Computed values

PBEsol run on In2GaAl3P3As3 (space group Cm, No. 8) finished: Vickers hardness predicted by an empirical model = 5.780 GPa, longitudinal wave velocity of the polycrystalline aggregate = 5.437 km/s, polycrystalline transverse sound velocity = 3.031 km/s, elastic Debye temperature θD = 352.4 K
PBEsol run on Sc2InAlN4 (space group C2/m) (remark: doubtful) finished: CBM effective mass = 0.59 m0
SCAN run on Sr2HfTiO6 (space group I4/m, No. 87) (remark: doubtful) finished: orientationally averaged effective hole mass (harmonic average) = 1.761 m0
PBE+D3(BJ) run on MgCd2Cl6 (space group P-31m, No. 162) finished: CBM effective mass = 0.40 m0
LDA run on (101)-oriented Hf2Si surface (space group I4/mcm, No. 140), 14.0 Å slab finished: mean NN distance = 2.673 Å, film thickness measured between the outermost atomic centers = 12.47 Å, minimum nearest-neighbour distance = 2.562 Å
PBEsol run on TaNb2P3 (space group Cm), neutral Nb vacancy (site 2 of 4), 36-atom cell (remark: doubtful) finished: total spin magnetic moment of the cell = 0.007 μ_B, largest on-site spin moment = 0.001 μ_B
PBEsol run on (110)-oriented Nb5CN4 surface (space group I4/m, No. 87), 19.7 Å slab finished: γ_surf = 1.81 J/m^2
PBE run on (110)-oriented ordered InTe0.5S0.5 surface (space group Pmn21, No. 31), 7.8 Å slab (remark: doubtful: it includes the strain energy of another functional's geometry) finished: γ_surf = 0.09 J/m^2
HSEsol run on Sb2SeTe2 (space group R-3m, No. 166), 2D slab, 2 ML finished: calculated smallest valence-to-conduction band gap at the same k-point = 0.724 eV; vs measured: bulk Sb2SeTe2 (alloy, R-3m): band gap 0.42 eV (98 K, FTIR)
optB88-vdW run on Zn3CdTeSe3 (space group R3m, No. 160) finished: CBM effective mass = 0.07 m0
SevenNet-l3i5 (machine-learned potential) run on PbGeF4 (space group P21) (remark: doubtful: it includes the strain energy of another functional's geometry) finished: formation enthalpy = -2.28 eV per atom
LDA run on MoSSe (space group P-3m1, No. 164), 2D slab, 2 ML finished: calculated smallest valence-to-conduction band gap at the same k-point = 1.600 eV